Relaxed structures from a DFT study of AlN (P63mc) with Tl on 2.78% of the Al sites (1.3×10²¹ cm⁻³); periodic array of neutral dopants, at the undoped r2SCAN lattice

They can include metastable forms, forms that only their symmetry keeps from distorting, and reference structures, such as a clean host or a free molecule. Many lattices were held, and may come from another functional.

A doped cell (35 Al, 36 N and 1 Tl atoms), relaxed in r2SCAN on the undoped crystal's lattice:
72
Lattice="4.6606 -8.0724 0 -9.3212 0 0 0 0 -9.9581" pbc="T T T"
Al -6.227 -3.556 -9.95
Al 0 -3.588 -9.953
Tl -4.66 -6.28 -9.918
Al -1.518 -6.284 -9.95
Al 1.519 -6.284 -9.95
Al -3.094 -3.556 -9.95
Al -7.746 -0.926 -9.95
Al -1.576 -0.926 -9.95
N 0 -3.588 -8.056
N -4.661 -0.897 -8.057
N -1.56 -6.283 -8.046
N 1.559 -6.282 -8.046
N -6.208 -3.592 -8.047
N -3.114 -3.591 -8.047
N -7.768 -0.89 -8.047
N -1.554 -0.89 -8.046
N -4.661 -6.279 -7.742
Al 0 -7.179 -7.463
Al -1.555 -4.485 -7.463
Al 1.554 -4.485 -7.463
Al -6.212 -1.793 -7.464
Al -3.11 -1.792 -7.463
Al 0 -1.794 -7.463
Al -3.078 -7.193 -7.385
Al 3.076 -7.193 -7.385
Al -4.661 -4.45 -7.385
N 0 -7.179 -5.57
N -1.551 -4.483 -5.569
N 1.55 -4.483 -5.569
N -6.211 -1.793 -5.571
N -3.11 -1.793 -5.57
N -0.001 -1.797 -5.569
N -3.085 -7.189 -5.504
N 3.085 -7.188 -5.504
N -4.661 -4.459 -5.504
Al -4.661 -6.279 -4.977
Al -1.537 -6.272 -4.967
Al 1.536 -6.272 -4.966
Al -6.229 -3.577 -4.966
Al -3.093 -3.577 -4.966
Al 0 -3.588 -4.971
Al -7.766 -0.915 -4.967
Al -4.661 -0.897 -4.971
Al -1.556 -0.915 -4.966
N -4.66 -6.279 -3.06
N -1.535 -6.266 -3.086
N 1.535 -6.266 -3.086
N -6.234 -3.579 -3.086
N -3.087 -3.579 -3.086
N 0 -3.588 -3.069
N -7.769 -0.92 -3.087
N -4.661 -0.897 -3.069
N -1.552 -0.919 -3.086
Al -3.078 -7.193 -2.539
Al 0 -7.173 -2.478
Al 3.079 -7.192 -2.538
Al -4.661 -4.453 -2.538
Al -1.552 -4.484 -2.483
Al 1.552 -4.484 -2.482
Al -6.216 -1.796 -2.478
Al -3.105 -1.795 -2.478
Al 0 -1.796 -2.482
N -2.908 -7.291 -0.677
N 2.909 -7.29 -0.676
N -4.661 -4.257 -0.676
N 0 -7.177 -0.583
N -1.556 -4.487 -0.577
N 1.556 -4.487 -0.576
N -6.213 -1.794 -0.583
N -3.109 -1.794 -0.583
N 0 -1.791 -0.577
Al -4.661 -0.897 -0.002
